| formula | symmetry | case | functional | remark | result | observed |
|---|---|---|---|---|---|---|
| ScInO<sub>3</sub> | R32, no. 155 | -4.5% biaxial strain in the (0001) plane, other dimensions held | DFT (PBE) | - | avg. NN distance r<sub>NN</sub> 2.043 Å; minimum distance from O to its nearest neighbors 2.018 Å; longest O–X distance (X = first-shell neighbor) 2.225 Å | - |
| AgInAsCl | P3m1, no. 156 | +2% biaxial strain in the (0001) plane | DFT (PBEsol) | - | E<sub>strain</sub> 5.355 meV per atom; average in-plane stress (σ<sub>xx</sub> + σ<sub>yy</sub>)/2 (tensile > 0) 1.536 GPa | - |
| Ti<sub>2</sub>PdZn | P4/mmm, no. 123 | -1% biaxial strain in the (001) plane | PET-OMAD-S (machine-learned potential) | doubtful: it relaxed to a cell whose proportions differ from the given one's by over 8% | E<sub>strain</sub> 0.435 meV per atom; average in-plane stress (σ<sub>xx</sub> + σ<sub>yy</sub>)/2 (tensile > 0) -0.429 GPa | - |
| t-ZrO<sub>2</sub> | - | -3% biaxial strain in the (100) plane | DFT (PBE) | - | volume 11 Å³/atom | unstrained ZrO2 (P42/nmc): volume 11.13 Å³/atom (diffraction) |
| PtCu<sub>6</sub> | R-3m, no. 166 | at 10 GPa | r2SCAN meta-GGA | - | lattice parameter a 2.576 Å; c-axis lattice parameter 42.68 Å; crystal density 11.71 g/cm^3; avg. NN distance r<sub>NN</sub> 2.482 Å; minimum distance from Cu to its nearest neighbors 2.464 Å; longest Cu–X distance (X = first-shell neighbor) 2.643 Å | - |
| HfS<sub>2</sub> | - | 2D sheet, +4% uniaxial strain along a shortest lattice vector | PET-MAD-S 1.6 (machine-learned potential) | - | E<sub>strain</sub> 13.22 meV per atom; σ<sub>2D</sub> (uniaxial, tensile positive) 2.728 N/m | - |
| BaSb<sub>2</sub>Fe<sub>2</sub>O<sub>7</sub> | R32, no. 155 | - | r2SCAN meta-GGA | - | net spin moment 0.0 Bohr magnetons per atom | - |
| Cu6SnGe | Pmm2 | +1% uniaxial strain along [001] | SevenNet-0 (machine-learned potential) | - | E<sub>strain</sub> 0.184 meV per atom; uniaxial stress (tension positive) 0.427 GPa | - |